formula; symmetry; system; measured; method; remark; result
rock-salt hafnium(III) nitride; -; -; shear modulus 141 GPa (isotropic average), Young's modulus 411 GPa (rock salt), C11 679 GPa (rock salt), C12 119 GPa (rock salt); GGA-PBEsol; -; "DOS near EF (about ±0.2 eV) 0.300 states/eV per atom; mean magnitude of the group velocity on the Fermi surface 11.01 10⁵ m/s; G_VRH 171.9 GPa; E_VRH 431.0 GPa; elastic stiffness constant C11 649.0 GPa; elastic stiffness constant C12 112.6 GPa"
ordered CdSe0.25Te0.75; P3m1, no. 156; biaxially strained by +2% in the (0001) plane; -; GGA-PBE; -; cell volume per atom 36 Å3/atom
ordered Cd0.5Hg0.5Se; Pmn2_1, no. 31; -; -; GGA-PBE; without LO-TO splitting; highest phonon wavenumber at q = 0 (without LO–TO splitting) 172 cm⁻¹
Zn4STe2Se; Pmm2; -; -; RPBE; -; CBM effective mass 0.10 m_0
ordered W0.75Mo0.25SeTe; Pmm2, no. 25; +2% strain along [001], no Poisson relaxation; -; r²SCAN; -; calculated minimum direct energy gap 0.944 eV
titanium(III) nitride; P-6m2, no. 187; -; -; GGA-PBEsol; -; "DOS near EF (about ±0.2 eV) 0.689 states/eV per atom; mean magnitude of the group velocity on the Fermi surface 2.709 10⁵ m/s; DOS spin polarization near EF 31.68 %; maximum local spin moment 0.423 μB"
ordered MgGe0.5Sn0.5N2; Pc, no. 7; biaxially strained by -1% in the (001) plane; -; GGA-PBE; -; calculated minimum direct energy gap 1.748 eV
ordered WSe1.5S0.5; Cm, no. 8; biaxially strained by +2.4% in the (001) plane; -; rev-vdW-DF2; -; "strain energy 15.39 meV/atom; direction-averaged in-plane stress σip (positive for tension) 5.184 GPa"
ScAgBr4; P2/m; -2.4% uniaxial strain along [001]; -; DFT-LDA; -; mh* (harmonic average over directions) 0.957 m_0
B2 C2 Cd3 Ge3; P-6m2, no. 187; pressurized to 6 GPa; -; SevenNet-l3i5 (machine-learned potential); -; cell volume per atom 15 Å3/atom
Ag1 Co1; P4mm, no. 99; -; -; GGA-PBE; -; net spin moment 0.8 Bohr magnetons per atom
ordered In0.75Al0.25P0.75As0.25; R3m, no. 160; -; -; HSE06@PBE; -; calculated band gap 1.4 eV
Cd1 Hf2 Mn1 O6; Pmc2_1, no. 26; -; -; PBE+U; -; "lattice parameter a 7.982 Å; lattice parameter b 5.482 Å; c 5.652 Å"
Ge1 Hf1 In2 O7; Cm, no. 8; biaxially strained by +3% in the (001) plane; -; GGA-PBEsol; -; "strain energy 14.70 meV/atom; direction-averaged in-plane stress σip (positive for tension) 5.632 GPa"
iron trichloride; -; two-dimensional structure; -; GGA-PBEsol; not the ground state; net spin moment 1.2 Bohr magnetons per atom
Co2 Fe1 Mn3 O8; R-3m, no. 166; -; -; PBE+U; -; cell volume per atom 11 Å3/atom
ditantalum pentoxide; Cmmm, no. 65; -; Ta2O5 (Amm2): band gap 4.0 eV (powder, diffuse reflectance); DFT-LDA; -; calculated band gap 2.0 eV
As2 In5 N3; I-4m2, no. 119; -; -; PET-OMat-S (machine-learned potential); -; "G_VRH 27.61 GPa; E_VRH 74.23 GPa; elastic stiffness constant C11 124.3 GPa; elastic stiffness constant C12 50.10 GPa; elastic stiffness constant C13 68.48 GPa; elastic stiffness constant C33 93.99 GPa"
Br1 Cs2 H1; P4/mmm, no. 123; -; -; HSE06@PBE; -; calculated minimum direct energy gap 4.289 eV
Cd1 Ni1 O2; R-3m, no. 166; biaxially strained by +2.4% in the (0001) plane; -; GGA-PBE; -; calculated band gap 0.0 eV
ordered HgSnSe0.5Te1.5; P4/mmm, no. 123; -; -; GGA-PBE; -; DOS near EF (about ±0.2 eV) 0.405 states/eV per atom
sinoite (disilicon dinitride oxide); -; biaxially strained by -4.5% in the (001) plane; unstrained Si2N2O (Cmc21): volume 11.70 Å³/atom (diffraction); GGA-PBEsol; -; cell volume per atom 11 Å3/atom
ordered AlAs0.5Sb0.5; P3m1, no. 156; -; -; GGA-PBEsol; -; "elastic stiffness constant C33 126.5 GPa; elastic stiffness constant C44 25.69 GPa; Poisson's ratio from the Hill-averaged bulk and shear moduli 0.276; Vickers hardness (empirical model) 4.820 GPa; longitudinal wave velocity of the polycrystalline aggregate 5.082 km s⁻¹; polycrystalline transverse sound velocity 2.825 km s⁻¹"
ordered Sn0.2Si0.8C; I-4m2, no. 119; biaxially strained by -3% in the (100) plane; -; GGA-PBEsol; -; "c 21.87 Å; ρ_calc 4.477 g/cm3; average nearest-neighbour interatomic distance 1.884 Å; shortest bond length from Sn to its first coordination sphere 2.081 Å; largest Sn–ligand distance in the first coordination shell 2.090 Å; strain component in the direction normal to (100) 1.283 %"